DFT results

With vdW-DF-cx, we obtain for Ba2CdTeS6 (I4/m, tetragonal) a N(E) within ~0.2 eV of E_F of 0.183 states/eV per atom.

Calculations on In2TeO (Ama2, orthorhombic) with MACE-MPA-0 (machine-learned potential) (remark: doubtful: it relaxed to a cell whose proportions differ from the given one's by over 8%) yield an E_form of -0.59 eV per atom.

Calculations on CoPd2Pt (P2/m) with PET-OMat-S (machine-learned potential) yield an average volume per atom of 14.5 Å^3/atom.

With PBE+D3(BJ), we obtain for CdPb4Se5 (I-4m2, tetragonal) (remark: doubtful) a directionally averaged hole effective mass (harmonic mean) of 0.604 m_e.

Calculations on ordered Si0.5Sn0.5 (Imm2, orthorhombic) with DFT-PBE yield a lattice parameter a of 4.248 angstrom, a cell length b of 4.297 angstrom, a lattice parameter c of 18.27 angstrom, a calculated density of 4.386 g/cm^3, an average distance from each atom to its closest neighbor of 2.569 angstrom and a smallest first-neighbour distance of silicon of 2.465 angstrom.

Experimentally, Ga0.75Al0.25N (alloy) has an optical gap of 4.2 eV (film, nanostructure, 10 K, approximate absorption edge, waveguide layer in GaN quantum dot heterostructure, photoluminescence excitation). Calculations on ordered Ga0.75Al0.25N (P3m1, trigonal) (+1% isotropic strain within the (0001) plane) with GW (G0W0@PBE) yield a calculated band gap E_g of 3.46 eV.

With DFT (LDA), we obtain for Li2SrGeS4 (I-42m, tetragonal) (-1.6% isotropic strain within the (001) plane) a total (electronic + ionic) dielectric constant of 9.2.

Calculations on CeLaZn4 (Imm2, orthorhombic) (-1.5% isotropic strain within the (001) plane) with DFT-PBEsol yield an average volume per atom of 20.3 Å^3/atom.

Calculations on TiAg3 (Pm-3m) with DFT-PBE yield a total magnetic moment per atom of 0.54 μ_B/atom.

Calculations on ordered In0.5Ga0.5Te (C2/m, monoclinic) with DFT-PBE (remark: doubtful: it relaxed to a cell whose proportions differ from the given one's by over 8%) yield an average volume per atom of 28.3 Å^3/atom.

Calculations on ScB5N6 (P-6m2, hexagonal) with optB88-vdW yield a calculated band gap E_g of 0.00 eV.

With WC, we obtain for ordered Ba0.5Ca0.5F2 (P4/mmm, tetragonal) a calculated band gap E_g of 6.28 eV.

With HSE06@PBE, we obtain for AlBN2 (P-62m, hexagonal) a calculated minimum direct energy gap of 3.961 eV.

Calculations on LaNi4Cu (P-6m2, hexagonal) (under uniaxial strain of +1.5% in the [0001] direction) with SCAN (remark: doubtful) yield a total magnetic moment per atom of 0.16 μ_B/atom.

With DFT (LDA), we obtain for hcp niobium (P6_3/mmc, hexagonal) a N(E) within ~0.2 eV of E_F of 1.415 states/eV per atom and a mean magnitude of the group velocity on the Fermi surface of 4.719 10⁵ m/s.

Experimentally, unstrained PbTe (Fm-3m) has an electronic permittivity of 32.8 and a refractive index of 5.5 (at 10600 nm, 298 K). Calculations on B1 lead telluride (under uniaxial strain of +2% in the [001] direction) with DFT-PBE (remark: doubtful) yield a ⟨ε_∞⟩ of 25.74 and a polarization-averaged long-wavelength refractive index of 5.073.

Calculations on Hf2CN (Pmmn, orthorhombic) (-2.4% isotropic strain within the (100) plane) with DFT-PBE yield a longest N–neighbour distance in the first coordination sphere of 2.326 angstrom and an ε_zz (z normal to the (100) plane) of 1.328 %.

With DFT-PBEsol, we obtain for InAl5N6 (Cm, monoclinic) (remark: doubtful) a directionally averaged hole effective mass (harmonic mean) of 0.880 m_e.

Calculations on Fe2PtPd (P4/mmm, tetragonal) (-2% isotropic strain within the (100) plane) with DFT-r2SCAN yield a total magnetic moment per atom of 1.74 μ_B/atom.

Calculations on a 2D sheet of PbBi2Te4 with DFT-r2SCAN yield an ionization potential (IP) of 5.70 eV.

Calculations on LiMnF3 (Pccn, orthorhombic) with WC yield a total magnetic moment per atom of 1.00 μ_B/atom.

With DFT-PBEsol, we obtain for ordered Hf0.5Zr0.25Ti0.25S2 (Pmm2, orthorhombic) (pressure: 4.5 GPa) an average volume per atom of 18.5 Å^3/atom.

With GFN1-xTB (tight binding), we obtain for Ga2AlPAs2 (P3m1, trigonal) (-0.75% isotropic strain within the (11-20) plane) a strain energy per atom of 0.887 meV per atom and a direction-averaged in-plane stress σ_ip (positive for tension) of -0.895 GPa.

With PBE+D3(BJ), we obtain for LiTi3Se6 (P-3m1, trigonal) (-1.2% isotropic strain within the (0001) plane) an average volume per atom of 19.0 Å^3/atom.

With PET-OMat-S (machine-learned potential), we obtain for TiMoN (I-4m2, tetragonal) (-0.8% isotropic strain within the (001) plane) a strain energy per atom of 1.632 meV per atom and a direction-averaged in-plane stress σ_ip (positive for tension) of -2.761 GPa.

In experiments on Bi2SeTe2 (kawazulite, R-3m), the density is 8.08 g/cm³ (calculated from X-ray cell). Calculations on Bi2SeTe2 (R3m, rhombohedral) with PBE+D3(BJ) yield a calculated density of 7.895 g/cm^3, an average distance from each atom to its closest neighbor of 3.023 angstrom, a lattice parameter a of 4.309 angstrom, a lattice parameter c of 29.52 angstrom and a mean bond length between the Bi site and its 6 nearest neighbours of 3.106 angstrom.

With DFT-PBEsol, we obtain for Cd3Sc2O6 (R3m, rhombohedral) an average volume per atom of 14.2 Å^3/atom.

Calculations on LiMgPt4 (P-6) with MACE-MPA-0 (machine-learned potential) yield a B_0 of 154 GPa.

Calculations on Sr2PtSeO6 (C2/m, monoclinic) with DFT-r2SCAN yield an average volume per atom of 15.0 Å^3/atom.

Calculations on ordered Hf0.5Zr0.5O2 (P-4m2, tetragonal) (-0.8% isotropic strain within the (110) plane) with DFT-PBEsol yield a calculated minimum direct energy gap of 4.272 eV.

With DFT-PBEsol, we obtain for a 2D sheet of SnZrS2Se2 (lattice parameters set to SnPtS2Se2 values) an electron work function of 5.93 eV.

With DFT-PBE, we obtain for TiNbCo4Al2 (Pmm2) (remark: doubtful: it includes the strain energy of another functional's geometry) an E_form of -0.22 eV per atom.